Simulation summary

Compound; Symmetry; System; experimental value; Theory; Remark; Result
C14H14Cl2HgN2O; P-1; P = 3 GPa; C14H14Cl2HgN2O (P-1) at ambient pressure: volume = 11.55 Å³/atom (293 K, diffraction); r²SCAN+D3(BJ); doubtful: the cell isn't fully relaxed; mean atomic volume 9.4 A^3/atom
ZrHf2S; Cmcm; -; -; PET-OMat-S (machine-learned potential); -; softest optical mode frequency at q = 0 (negative if unstable) 62.92 cm⁻¹
RhC6N6H3; P-31m; -2.4% equibiaxial strain in (0001); -; GLLB-SC; doubtful; hole conductivity effective mass (directional harmonic mean) 3.028 m0
CaScSb2; I4/mmm; -; -; HSE06 hybrid DFT; -; mean atomic volume 28.5 A^3/atom
Ca4BiSe2Cl; I4/mmm; -; -; TPSS; -; E_form -1.77 eV per atom
Zn3STe2; P3m1; -0.5% uniaxial strain along [1-100]; -; AK13; -; calculated minimum vertical band gap 1.404 eV
Zr3TiTe8; R-3m; at 1 GPa; -; rev-vdW-DF2; doubtful; DOS near E_F (about ±0.4 eV) 0.414 states/eV per atom
PbSnTe2; Amm2; -; -; HSE06 hybrid DFT; -; calculated bandgap 0.58 eV
Zn3CdGe4As6Sb2; P1; -; -; SevenNet-0 (machine-learned potential); -; bulk modulus 48 GPa
ordered Al0.5Ga0.5N; P3m1; -; -; r2SCAN meta-GGA; -; bulk modulus 205 GPa
ordered In0.125Ga0.875Se0.875S0.125; P3m1; (0001) biaxial strain, ε_∥ = +3%, ε_⊥ = 0; -; HSE06@PBE; -; calculated bandgap 1.00 eV
La2FeScSe6; Fm-3m; P = 1 GPa; -; DFT (PBEsol); -; "a 9.658 angstrom; density ρ 6.286 g/cm³; average distance from each atom to its closest neighbor 2.550 angstrom"
Ti6CrSb2; Amm2; uniaxial strain ε = -1% along [001]; -; DFT (PBEsol); -; mean atomic volume 17.1 A^3/atom
Pd5S5O3; Cm; -; -; DFT (PBEsol); -; mean atomic volume 16.1 A^3/atom
ordered BeZn0.5Hg2.5S4; C2; -; -; r2SCAN meta-GGA; -; electron effective mass 0.14 m0
Sc4ZrO; C2/c; uniaxial strain ε = +4.5% along [100]; -; vdW-DF2; -; DOS near E_F (about ±0.4 eV) 1.254 states/eV per atom